Computed values

| compound | space group | system | functional | remark | result | expt. |
|---|---|---|---|---|---|---|
| Mg3F2Br4 | I4/mmm | +1.2% biaxial strain in the (001) plane | RPBE | - | hole mass (harmonic mean over directions) 1.616 m_e; energy relative to the unstrained cell 0.982 meV/atom; mean in-plane stress, positive in tension 0.538 GPa | - |
| Al3NP2 | C222, no. 21 | -1% uniaxial deformation along [100] | MACE-MPA-0 (machine-learned potential) | - | volume 16.6 Å³/atom | - |
| potassium lanthanum molybdenum oxide (KLaMoO4) | P4/nmm, no. 129 | - | MACE-MPA-0 (machine-learned potential) | - | shear modulus (Hill average) 34.73 GPa; Young's modulus (Hill average) 90.72 GPa; elastic constant C11 130.2 GPa; elastic constant C12 34.89 GPa; elastic constant C13 62.75 GPa; elastic constant C33 124.2 GPa | - |
| Ge6Si5Sn | C2, no. 5 | +2% uniaxial deformation along [010] | SevenNet-l3i5 (machine-learned potential) | - | energy relative to the unstrained cell 2.108 meV/atom; uniaxial stress, positive in tension 1.483 GPa | - |
| Cu-Zr compound CuZr | Pm-3m, no. 221 | +0.5% uniaxial deformation along [110] | DFT (PBEsol) | - | calculated band gap 0.00 eV | - |
| Cs2SnCl6 | Fm-3m | at 1 GPa | RPBE | - | electron effective mass 0.53 m_e | - |
| ClCu2I | P3m1, no. 156 | - | SevenNet-0 (machine-learned potential) | - | lowest optical phonon at the zone centre (negative if imaginary) 27.95 cm⁻¹ | - |
| calcium disilicide (CaSi2) | P4_132, no. 213 | - | DFT (r2SCAN) | - | shear modulus (Hill average) 24.64 GPa; Young's modulus (Hill average) 66.02 GPa; elastic constant C11 83.65 GPa; elastic constant C12 61.05 GPa; elastic constant C44 41.25 GPa; Poisson's ratio (Hill average) 0.340 | - |
| GaNaSSe | P-6m2, no. 187 | - | PBE+D3(BJ) | - | volume 24.7 Å³/atom | - |
| Al4PSb3 | Pmm2 | - | DFT (LDA) | - | volume 26.0 Å³/atom | - |
| alpha-divanadium pentoxide | Pmmn, no. 59 | pressurized to 2 GPa | PBE+D3(BJ) | doubtful | lattice constant c 4.202 Å | V2O5 (Pmmn): a = 3.571, b = 11.544, c = 4.383 Å (diffraction, on the paper's own axes) |
| CGe2Si2Sn | P3m1, no. 156 | - | PW91 | doubtful: it includes the strain energy of another functional's geometry | formation energy 0.55 eV/atom | - |